Computed values

AM05 predicts that Sr2AuSb (Amm2) has a cell volume per atom of 31.2 Å^3/atom.

r2SCAN+D3(BJ) gives vanadium(III) oxybromide (VOBr) (Pmmn, no. 59) a cell volume per atom of 18.0 Å^3/atom. As measured, it has a volume of 17.92 Å³/atom (diffraction).

PET-OMAD-S (machine-learned potential) predicts that titanium(IV) nitride (Ti3N4) (R-3m, no. 166) has a cell volume per atom of 9.7 Å^3/atom.

LDA gives H4SnP2F2 (C2/m) (-1% biaxial strain in the (001) plane) a cell volume per atom of 13.2 Å^3/atom.